Computed values

DFT (LDA) gives InSe [R3m] a volume of 27.9 Å³ per atom.
DFT-HSE06 gives a nanosheet of BiSbTe₃ [R3m, no. 160] (3-layer slab) (remark: doubtful) an electron affinity χ of 4.39 eV.
DFT-r2SCAN gives Y₂ScIn₃N₆ [Pm, no. 6] a mh* (harmonic average over directions) of 0.669 m₀ and an energy of mixing ΔE_mix (reference states: YSc₂N₃ and YIn₂N₃, both in space group Cmcm) of 11.98 meV per atom.
DFT-HSE06 gives a nanosheet of In₅GaSe₆ a theoretical width of the largest electronic gap close to EF of 2.282 eV and a theoretical highest occupied to lowest unoccupied eigenvalue gap of 2.282 eV.
Experiment gives Bi2Te3 (rhombohedral tetradymite, R-3m) a band gap of 0.14 eV (film, 10 layers, 300 K, ARPES). PBE+D3(BJ) predicts that a sheet of rhombohedral Bi2Te3 [R-3m] (2 layers) has a theoretical E_gap of 0.56 eV.
Measurements on BN (cubic, F-43m) find an electron affinity of -0.3 eV. r2SCAN+rVV10 predicts that the (110) surface of BN [F-43m] (7.6 Å film) has an electron affinity χ of 3.81 eV.
DFT (LDA) predicts that the monoclinic HfO₂ (0 0 1) surface [P2₁/c, no. 14] (10.3 Å thick) (remark: doubtful: it includes the strain energy of another functional's geometry) has a specific surface energy of 1.97 J/m2.
PET-OMat-S (machine-learned potential) gives a nanosheet of Bi₂Sb₂TeSe₅ a heat of formation of -0.28 eV per atom.
DFT (LDA) gives the Sr2PbO4-type Cd₂SnO₄ (0 1 0) surface (10.0 Å thick) an electron affinity χ of 5.71 eV.
PBE+D3(BJ) gives a Br_Se center (site 3 of 3) in TiSSe [P3m1, no. 156] (substitution level 1/12) a cell length a of 3.421 angstrom, a unit-cell parameter c of 17.32 angstrom, a ⟨d⟩ from the doped site to its 3 NNs of 2.626 angstrom and a volume change per atom of 1.081 %.
DFT-PBE gives the PtAg (112̄0) surface [P6̄m2, no. 187] (4.2 Å thick) a work function of 4.69 eV.
DFT-PBE predicts that Si substituting for P (site 7 of 8) in TaNbP2 [Cm] (6.25% Si) has a mean density of states in a window of roughly ±0.4 eV centred on EF of 0.264 states/eV per atom.
DFT-r2SCAN predicts that a Zn_Al center (site 2 of 2) in Sc₄Al₃N₇ [R3̄m, no. 166] (x_Zn = 11.1%) (remark: doubtful: the moment doesn't fit the electron count, so bands are partly filled on this k-mesh) has a cell spin magnetic moment of 0.611 μ_B and a highest spin moment of any atom of 0.056 μ_B.
MACE-MPA-0 (machine-learned potential) gives the Rb₄PtPdC₄ (112̄0) surface [P3̄m1, no. 164] (5.3 Å thick) a specific surface energy of 0.18 J/m2.
r2SCAN+D3(BJ) predicts that a Ti_Hf⁰ center (site 1 of 4) in Hf₄TiS₂Se₈ [P3m1, no. 156] (45 atoms/cell) (remark: doubtful) has a mean density of states in a window of roughly ±0.4 eV centred on EF of 0.096 states/eV per atom.
LAK predicts that the HfZrO₄ (0 1 0) surface [Pmmn, no. 59] (3.6 Å thick) has a VBM depth below vacuum of 6.45 eV.
Measurements on AcOBr (P4/nmm) find a volume of 22.62 Å³/atom (diffraction). DFT (LDA) predicts that AcOBr [P4/nmm, no. 129] has a volume of 21.9 Å³ per atom.
DFT (LDA) predicts that a (010) film of TiAl2 (about 12 Å thick, with Ir for the outermost Al) has a mean density of states in a window of roughly ±0.2 eV centred on EF of 0.796 states/eV per atom.
revPBE+D3(BJ) gives Al₃In₂BN₆ [P1, no. 1] (remark: doubtful: it includes the strain energy of another functional's geometry) a heat of formation of -0.81 eV per atom.
SevenNet-0 (machine-learned potential) predicts that the (110) surface of NbAs [I41md] (8.5 Å film) has a specific surface energy of 1.32 J/m2.
LAK gives a Sn_Si⁰ center (site 1 of 4) in SnGeSi₁₄ [P4̄m2, no. 115] (32 atoms/cell) a theoretical width of the largest electronic gap close to EF of 0.784 eV and a theoretical highest occupied to lowest unoccupied eigenvalue gap of 0.784 eV.
Measurements on the (110) surface of AlSb (F-43m) find an ionisation energy of 5.22 eV ((110) face). DFT-HSE06 predicts that the B3 AlSb (1 1 0) surface (4.4 Å thick) has a VBM depth below vacuum of 5.59 eV.
r2SCAN+D4 predicts that Al₈Se₇S [Cm, no. 8] has a theoretical width of the largest electronic gap close to EF of 1.521 eV and a theoretical highest occupied to lowest unoccupied eigenvalue gap of 1.521 eV.
DFT (LDA) gives a Pb_Bi center in BiSeI [Pnma, no. 62] (substitution level 1/8) (remark: doubtful: it includes the strain energy of another functional's geometry) a ΔE_sub of 0.63 eV.
DFT-PBE predicts that GaAlP₂ [Pmc2₁, no. 26] has a volume of 20.9 Å³ per atom.
r2SCAN+rVV10 gives the SrYCoO₄ (1 0 0) surface [I4mm, no. 107] (5.5 Å thick) a work function of 3.34 eV.
DFT-PBE gives the Sc₄YN₅ (1 0 0) surface [C2/m, no. 12] (18.8 Å thick) a specific surface energy of 2.78 J/m2.
DFT-r2SCAN predicts that the MgZnSe₂ (112̄0) surface [P3m1, no. 156] (10.4 Å thick) has an average nearest-neighbor distance ⟨dNN⟩ of 2.450 angstrom, a geometric slab thickness excluding atomic radii of 8.654 angstrom and a smallest interatomic separation of 2.365 angstrom.
DFT-HSE06 predicts that a neutral As vacancy (next to 1 Al and 3 Ga) in GaAlAs2 [P3m1] (under +2.4% of biaxial strain in the (0001) plane, 32-atom cell) has a theoretical highest occupied to lowest unoccupied eigenvalue gap of 0.000 eV.
DFT-PBEsol predicts that a Sc_Ti center (site 2 of 3) in Ti₄Pt₄Ge₃Si [Amm2, no. 38] (substitution level 1/8) has a ΔE_sub of -0.04 eV.
DFT-PBEsol gives a S_N center (next to 2 Al and 4 Sc) in YSc₂AlN₄ [Pmmm, no. 47] (substitution level 1/16) (remark: doubtful: it includes the strain energy of another functional's geometry) a ΔE_sub of 1.01 eV.
In the lab, Fe2O3 (R-3c) shows an ordered moment of 5 μB (α, corundum, for Fe, approximate, neutron diffraction). DFT-PBE gives Fe2O3 [R-3c] a mean density of states in a window of roughly ±0.2 eV centred on EF of 0.804 states/eV per atom, a degree of spin polarisation around EF of -97.16 % and a highest spin moment of any atom of 0.938 μ_B.